First-principles data

Task: estimate the DFT-HSE06 result for ordered Mg2Sn0.25Si0.75O4 (#6).
Answer: calculated minimum direct energy gap 5.366 eV and median energy of optical excitations 13.81 eV

Q: What does r2SCAN0 give for GeSb4S7 (#164)?
A: The calculated minimum direct energy gap is 1.532 eV.

Q: What does DFT-HSE06 give for InGaZnO4 (#160) (strained +4.5% in shear between [11-20] and [1-100])?
A: The calculated minimum direct energy gap is 2.941 eV, the energy difference ΔE with respect to the unstrained lattice is 4.702 meV per atom and the τ_shear is 2.839 GPa.
In the lab, unstrained InGaZnO4 (R-3m) shows a band gap of 3.27 eV (powder, optical gap).

Task: estimate the evGW@r2SCAN result for BaSnF6 (#225) (-1.6% (111) biaxial strain).
Answer: calculated minimum direct energy gap 11.89 eV

Task: estimate the DFT-PBEsol result for chalcopyrite CuInTe2 (-2.25% axial strain in the [001] direction) (remark: doubtful: the gap is so narrow that the bands may be crossed or inverted).
Answer: calculated minimum direct energy gap 0.036 eV
When unstrained CuInTe2 (I-42d) is measured, the band gap is 0.96 eV.

Task: estimate the DFT-PBEsol result for TaSb2PO10 (#69) (under 8 GPa pressure).
Answer: calculated minimum direct energy gap 2.029 eV

Task: estimate the DD-PBE0 result for AgAlGeO4 (I-4) (+2.4% biaxial strain in the (001) plane, other dimensions held).
Answer: calculated minimum direct energy gap 3.604 eV

Task: estimate the LDA (VWN) result for Zn2Al2S2Se3 (#164).
Answer: calculated minimum direct energy gap 0.698 eV